{"compound": "Al3Ga5TeSe7", "space_group": "P3m1", "system": "at 3 GPa", "method": "HSE06+D3", "me* [m_0]": 0.44}
{"compound": "Al2Ga2InP5", "space_group": "C222", "method": "PBEsol", "remark": "doubtful: it relaxed to a cell whose proportions differ from the given one's by over 8%", "me* [m_0]": 0.36}
{"compound": "H4Hg2N2BrCl", "space_group": "Pmm2", "system": "ε_biax = -2.4% in the (001) plane", "method": "PBEsol", "volume per atom [Å^3/atom]": 15.2}
{"compound": "Ti3MoPd2", "space_group": "P-3m1", "system": "at 16 GPa", "method": "PBEsol", "calculated band-gap energy [eV]": 0.00}
{"compound": "AcAgSO6", "space_group": "P312", "method": "PBEsol", "electronic density of states near the Fermi level (within about 0.2 eV) [states/eV per atom]": 0.896}
{"compound": "Zn3CdSe3Te", "space_group": "R3m", "system": "lattice fixed to that of MgZn3Se3Te", "method": "PBEsol", "me* [m_0]": 0.07}
{"compound": "CuSrSF", "space_group": "P4/nmm", "system": "uniaxial [001] strain of -2.4%", "method": "HSE06", "volume per atom [Å^3/atom]": 16.9, "experiment": "unstrained CuSrSF (P4/nmm): volume 16.94 Å³/atom (diffraction)"}
{"compound": "Al2Ru2Ce2C", "space_group": "C2/m", "system": "uniaxial [100] strain of -1.5%", "method": "HSEsol", "calculated band-gap energy [eV]": 0.00}